DFT results

β-MoNi4, -3% (001) biaxial strain by DFT (PBEsol) -> volume per atom 11.0 Å3/atom; vs measured: unstrained MoNi4 (I4/m): volume = 11.66 Å³/atom (diffraction)
AgRhO2 in P6_3/mmc by PET-MAD-S 1.6 (machine-learned potential) -> volume per atom 12.7 Å3/atom
ordered K2PdTe1.5Se0.5 in Cm by r2SCAN meta-GGA -> volume per atom 31.4 Å3/atom
Ta2Ti5 in I4/mmm by r2SCAN meta-GGA -> volume per atom 17.4 Å3/atom
SrCuIn2Ge in I4mm by r2SCAN meta-GGA -> volume per atom 22.9 Å3/atom
indium tantalate in Cmmm, +1.5% (001) biaxial strain by DFT (PBEsol) -> volume per atom 12.6 Å3/atom; vs measured: unstrained InTaO4 (P2/c): volume = 11.98 Å³/atom (diffraction)
Sr3ZnN in Pm-3m by DFT (PBEsol) -> volume per atom 27.8 Å3/atom
aluminum arsenate in I4_1/amd by vdW-DF-cx -> volume per atom 10.2 Å3/atom; vs measured: AlAsO4 (P3121): volume = 13.68 Å³/atom (diffraction)
Cr2FeAl in Pmmm by PET-OMat-S (machine-learned potential) -> volume per atom 12.1 Å3/atom
NiAs-type IrSn in P6_3/mmc, +0.5% (11-20) biaxial strain by r2SCAN meta-GGA -> volume per atom 19.5 Å3/atom; vs measured: unstrained IrSn (P63/mmc): volume = 19.05 Å³/atom (diffraction)
ordered PbGe0.25Sn0.75 in Amm2, -1.6% (010) biaxial strain by DFT (PBEsol) -> volume per atom 35.7 Å3/atom
GaB2P3 in P3m1 by r2SCAN meta-GGA -> volume per atom 14.3 Å3/atom
CaCuTeF in P4/nmm by vdW-DF3-opt2 -> volume per atom 18.6 Å3/atom
WTa3 in Cmmm by rev-vdW-DF2 -> volume per atom 17.4 Å3/atom
ordered Cs0.25K0.25Rb0.5LiTe in I4mm, +1.5% (001) biaxial strain by PET-OMat-S (machine-learned potential) -> volume per atom 33.8 Å3/atom
BaInZnGa2 in F222 by OFR2 -> volume per atom 22.9 Å3/atom
orthorhombic SrCuO2, -3% (010) biaxial strain by optPBE-vdW -> volume per atom 14.2 Å3/atom
GaAl2N2Sb in I-4m2 by DFT (PBEsol) -> volume per atom 15.8 Å3/atom
ordered Mg0.25Cd0.75F2 in Immm by DFT (PBEsol) -> volume per atom 14.1 Å3/atom
C15 TaCr2 by DFT (PBEsol) -> volume per atom 13.4 Å3/atom; vs measured: TaCr2 (P63/mmc): volume = 14.11 Å³/atom (diffraction)
SrCuSn2Si in I4mm by MS1 -> volume per atom 22.9 Å3/atom
HfPtSi in F-43m, -2% uniaxial strain along [001] by PET-MAD-S 1.6 (machine-learned potential) -> volume per atom 18.5 Å3/atom; vs measured: unstrained HfPtSi (Pnma): volume = 15.91 Å³/atom (diffraction)
Co3Ag3O4 in R-3m by PET-OMat-S (machine-learned potential) (remark: not the ground state) -> volume per atom 16.1 Å3/atom
Zn3MoN4 in I-42m by DFT (PBEsol) -> volume per atom 11.9 Å3/atom; vs measured: Zn3MoN4 (Pmn21): volume = 12.33 Å³/atom (295 K, diffraction)